First-principles data

Crystal, Symmetry, System, experiment, Method, Remark, Result
tetragonal IrPtCu2, No. 99, lattice fixed to that of IrNiCu2, -, LDA, -, electronic density of states near the Fermi level (within about 0.2 eV) 0.795 states/eV per atom; Fermi-surface average of vF 3.910 10⁵ m/s
TaRh, P21/m, -, -, r2SCAN+SOC, -, electronic density of states near the Fermi level (within about 0.2 eV) 0.626 states/eV per atom; Fermi-surface average of vF 4.684 10⁵ m/s
tetragonal Ti3CuAl2, No. 123, -, -, r2SCAN+SOC, -, electronic density of states near the Fermi level (within about 0.2 eV) 0.774 states/eV per atom
monoclinic HfZrS3Te, No. 8, -, -, LDA, -, electronic density of states near the Fermi level (within about 0.2 eV) 0.115 states/eV per atom
cubic PtIn4, No. 221, -, -, LAK, -, electronic density of states near the Fermi level (within about 0.2 eV) 0.514 states/eV per atom
BaSrCuAs2, Cmc21, +4.5% shear strain between [001] and [010], -, HSE06, doubtful: this method may have relaxed the cell to another structure than the given one, electronic density of states near the Fermi level (within about 0.2 eV) 0.503 states/eV per atom; strain energy 3.013 meV atom⁻¹; shear component of the stress tensor 0.722 GPa
cubic RhIn2, No. 225, -, -, rSCAN, -, electronic density of states near the Fermi level (within about 0.2 eV) 0.495 states/eV per atom; Fermi-surface average of vF 8.898 10⁵ m/s
orthorhombic Sn3PbSi2, No. 44, "(100)-plane biaxial strain: +3.6%, cell clamped out of plane", -, TPSS, -, electronic density of states near the Fermi level (within about 0.2 eV) 0.152 states/eV per atom
hexagonal RuPd5, No. 189, +1.5% uniaxial deformation along [11-20], -, LDA, -, electronic density of states near the Fermi level (within about 0.2 eV) 1.948 states/eV per atom
orthorhombic Zr2CuB2, No. 65, -, -, PBEsol, -, electronic density of states near the Fermi level (within about 0.2 eV) 0.486 states/eV per atom; Hill shear modulus 94.83 GPa; VRH-averaged elastic modulus E 239.8 GPa; unscreened plasma energy averaged over polarisation directions 4.172 eV; direction-averaged ρλ 13.04 10⁻¹⁶ Ω m²; Poisson's ratio (Hill) 0.264
orthorhombic Zr2TiC3, No. 71, -, -, HISS, -, electronic density of states near the Fermi level (within about 0.2 eV) 0.089 states/eV per atom
Ti4ZnInN2, P-6m2, -3% uniaxial strain along [1-100], -, LDA (VWN), -, electronic density of states near the Fermi level (within about 0.2 eV) 0.493 states/eV per atom
orthorhombic Nb4C3N, No. 65, -, -, HSE06, -, electronic density of states near the Fermi level (within about 0.2 eV) 0.236 states/eV per atom
cubic TiMn2Ga, No. 225, -, -, OFR2, doubtful, electronic density of states near the Fermi level (within about 0.2 eV) 0.450 states/eV per atom; Fermi-surface average of vF 2.065 10⁵ m/s; DOS spin polarization near EF -81.12 %; highest spin magnetic moment among all atomic sites 1.912 μB
tetragonal La2PdZnAs2O2, No. 115, +1.6% uniaxial deformation along [100], -, LDA, -, electronic density of states near the Fermi level (within about 0.2 eV) 0.454 states/eV per atom
orthorhombic ScIrGa2, No. 63, +3% uniaxial deformation along [010], -, HSE06, -, electronic density of states near the Fermi level (within about 0.2 eV) 0.491 states/eV per atom; strain energy 6.912 meV atom⁻¹; uniaxial stress (tension positive) 4.021 GPa
tetragonal YZnNiSn2, No. 119, lattice fixed to that of YZnNiGe2, -, mTASK, -, electronic density of states near the Fermi level (within about 0.2 eV) 0.178 states/eV per atom
tetragonal YPd2Ge2, No. 139, -, -, GAM, -, electronic density of states near the Fermi level (within about 0.2 eV) 0.570 states/eV per atom
CdSnS2, P4/mmm, -, -, HSE06, -, electronic density of states near the Fermi level (within about 0.2 eV) 0.128 states/eV per atom
orthorhombic Si4CGe3, No. 38, under 6 GPa, -, v2-sregTM, -, electronic density of states near the Fermi level (within about 0.2 eV) 0.067 states/eV per atom
SrAu5, P6/mmm, on the lattice of SrPt5, -, r2SCAN, -, electronic density of states near the Fermi level (within about 0.2 eV) 0.375 states/eV per atom; unscreened plasma energy averaged over polarisation directions 5.955 eV; ωp (basal plane) 4.755 eV; intraband plasma frequency ωp (E ∥ c) 7.822 eV; direction-averaged ρλ 13.18 10⁻¹⁶ Ω m²; basal-plane ρλ 18.37 10⁻¹⁶ Ω m²
orthorhombic WMoRuPt, No. 40, -, -, r2SCAN, -, electronic density of states near the Fermi level (within about 0.2 eV) 0.631 states/eV per atom
tetragonal Ta3RuCd2, No. 123, -, -, PBEsol+SOC, -, electronic density of states near the Fermi level (within about 0.2 eV) 0.881 states/eV per atom
monoclinic ordered In0.5Al0.5Sb, No. 10, -, -, PBEsol, -, electronic density of states near the Fermi level (within about 0.2 eV) 0.504 states/eV per atom; Fermi-surface average of vF 8.216 10⁵ m/s; Hill shear modulus 12.68 GPa; VRH-averaged elastic modulus E 35.38 GPa; Poisson's ratio (Hill) 0.396; longitudinal acoustic velocity (polycrystalline average) 3.444 km/s
orthorhombic Sr2Zn2Al, No. 71, -, -, optB86b-vdW, -, electronic density of states near the Fermi level (within about 0.2 eV) 0.593 states/eV per atom
hexagonal AuCoSe2, No. 194, lattice fixed to that of AuCoS2, -, BLYP+U, -, electronic density of states near the Fermi level (within about 0.2 eV) 0.124 states/eV per atom
orthorhombic InGa2Zn, No. 47, -, -, r2SCAN, -, electronic density of states near the Fermi level (within about 0.2 eV) 0.346 states/eV per atom; Fermi-surface average of vF 10.42 10⁵ m/s; unscreened plasma energy averaged over polarisation directions 9.063 eV; direction-averaged ρλ 8.450 10⁻¹⁶ Ω m²
orthorhombic Cu2GeTe3, No. 44, (010)-plane biaxial strain: +2%, -, r2SCAN-L, -, electronic density of states near the Fermi level (within about 0.2 eV) 0.209 states/eV per atom
CoPt3, Pm-3m, +3% biaxial strain in the (001) plane, "unstrained CoPt3 (Cu3Au type, Pm-3m): ordered moment = 1.64 μB (for Co, atomically ordered)", HSE06, -, electronic density of states near the Fermi level (within about 0.2 eV) 0.486 states/eV per atom; DOS spin polarization near EF -9.21 %; highest spin magnetic moment among all atomic sites 2.515 μB; strain energy 15.00 meV atom⁻¹; direction-averaged in-plane stress σip (positive for tension) 5.904 GPa
YTaAs, I4/mmm, "+2.25% biaxial strain in the (001) plane, other dimensions held", -, r2SCAN, -, electronic density of states near the Fermi level (within about 0.2 eV) 0.598 states/eV per atom; strain energy 19.36 meV atom⁻¹; direction-averaged in-plane stress σip (positive for tension) 6.335 GPa
monoclinic CrAu5, No. 10, -, -, AM05, not the ground state, electronic density of states near the Fermi level (within about 0.2 eV) 0.384 states/eV per atom; DOS spin polarization near EF 4.15 %; highest spin magnetic moment among all atomic sites 3.873 μB
gamma′-Ni3Al, No. 221, (110)-plane biaxial strain: +2.4%, "unstrained Ni3Al (cubic Cu3Au type (L1_2), Pm-3m): ordered moment = 0.075 μB (for Ni, magnetisation)", HISS, -, electronic density of states near the Fermi level (within about 0.2 eV) 0.230 states/eV per atom; DOS spin polarization near EF 22.54 %; highest spin magnetic moment among all atomic sites 0.579 μB; strain energy 14.17 meV atom⁻¹; direction-averaged in-plane stress σip (positive for tension) 7.920 GPa